## B8 MgTe, -1% [1-100] uniaxial strain
MACE-MPA-0+D3(BJ) (machine-learned potential) results
volume: 25.3 Å³ per atom
measured: unstrained MgTe (P63mc): volume = 32.42 Å³/atom (diffraction)

## NiRu6Al (P4/mmm, tetragonal), using the NiCu6Al cell parameters
MACE-MPA-0 (machine-learned potential) results
shear modulus (Hill average): 169.5 GPa
Young's modulus (Hill average): 461.3 GPa
elastic constant C11: 713.7 GPa
elastic constant C12: 434.5 GPa
elastic constant C13: 493.8 GPa
elastic constant C33: 712.4 GPa

## trippkeite CuAs2O4, (110)-plane biaxial strain: +0.75%
r2SCAN+D3(BJ) results
strain normal to the (110) plane: -0.302 %

## Y3PbC (Pm-3m), -0.8% biaxial strain in the (110) plane
MS2 results
density of states within about 0.2 eV of the Fermi level: 0.463 states/eV per atom

## ordered BaZn0.5Mg0.5 (Imm2, orthorhombic), using the Ba2ZnAl cell parameters
r2SCAN results
computed band gap: 0.00 eV

## TaWIrCo5 (Amm2)
PET-OMat-S (machine-learned potential) results
remark: without LO-TO splitting
highest zone-center phonon: 280 cm⁻¹

## Ta2Ge (I4/mmm, tetragonal), using the Ta2Sn cell parameters
r2SCAN results
mean distance to the nearest neighbour: 2.923 Å
mean distance from the Ge site to its 10 nearest neighbours: 2.944 Å

## Ir2NiCu2Al5 (Cm, monoclinic), (010)-plane biaxial strain: -1.5%
PBEsol results
density of states within about 0.2 eV of the Fermi level: 0.388 states/eV per atom
energy relative to the unstrained cell: 6.235 meV/atom
mean in-plane stress, positive in tension: -4.851 GPa

## Sc2Pt6B (Fm-3m, cubic)
PET-MAD-S 1.6 (machine-learned potential) results
remark: doubtful: the cell is unstable against strain in DFT
shear modulus (Hill average): 35.66 GPa
Young's modulus (Hill average): 100.4 GPa
elastic constant C11: 283.4 GPa
elastic constant C12: 128.8 GPa
elastic constant C44: 19.98 GPa
Poisson's ratio (Hill average): 0.407

## Sc4In3N7 (I4/mmm, tetragonal), ordered I4/mmm structure with 38% unlike-atom pairs
r2SCAN results
formation energy: -1.22 eV per atom

## Fe2Pt3Ni2 (I4mm, tetragonal)
PBEsol results
formation energy: -0.11 eV per atom

## MgCoSn (P4/nmm, tetragonal)
PBEsol results
lowest optical phonon at the zone centre (negative if imaginary): 98.87 cm⁻¹

## HfSnPt2S8 (P2/m, monoclinic), (001)-plane biaxial strain: +1%
r2SCAN results
density of states within about 0.4 eV of the Fermi level: 0.181 states/eV per atom

## MnCu5As (P4/mmm, tetragonal)
PBEsol+SOC results
magnetic moment: 0.59 μB per atom

## ScPd4ZnGa2 (P4/mmm, tetragonal), ordered P4/mmm structure with 100% unlike-atom pairs
r2SCAN results
density of states within about 0.4 eV of the Fermi level: 0.446 states/eV per atom

## HfNi3Si4 (Pm)
r2SCAN results
lattice constant a: 4.962 Å
lattice constant b: 3.483 Å
lattice constant c: 6.492 Å
density: 7.146 g/cm³
mean distance to the nearest neighbour: 2.339 Å
β of the conventional cell: 104.8 °

## WMoSe4 (Cmm2)
GFN1-xTB (tight binding) results
remark: doubtful: it relaxed to a cell whose proportions differ from the given one's by over 8%
computed band gap: 1.22 eV
measured: Mo0.5W0.5Se2 (monolayer, P63/mmc): optical gap = 1.65 eV (monolayer, 12 K, photoluminescence)

## Mg4AuCu2Al (C2/m, monoclinic)
PBEsol results
remark: without LO-TO splitting
highest zone-center phonon: 312 cm⁻¹

## Nb3MoC2N2 (P3m1, trigonal)
PET-OMat-S (machine-learned potential) results
volume: 10.9 Å³ per atom

## AuSnBi (P3m1, trigonal)
PBEsol results
volume: 25.9 Å³ per atom

## Sc4PtCo2Ga (R-3m, rhombohedral)
r2SCAN+rVV10 results
formation energy: -0.71 eV per atom

## Ag2Al3 (I4/mmm)
AM05 results
volume: 16.5 Å³ per atom

## paraelectric LiTaO3, [0001], [1-100] shear strain component = +2.25%
r2SCAN results
energy relative to the unstrained cell: 2.066 meV/atom
shear stress: 2.768 GPa

## RuCoNiSi6 (Imm2), at 3 GPa
r2SCAN+rVV10 results
computed band gap: 0.00 eV